Simulation summary

When rhombohedral Ni3Se2 [R32] (-1.5% biaxial strain in the (0001) plane, other dimensions held) is calculated with CHGNet 0.3.0 (machine-learned potential), the min. optical phonon freq. at Γ (imag. as negative) is 98.63 1/cm.

When SnO2 (P42/mnm) is measured, the volume is 11.92 Å³/atom (diffraction). When rutile SnO$_2$ [P4$_2$/mnm] is calculated with DFT-LDA, the V/N is 12 Å³/atom.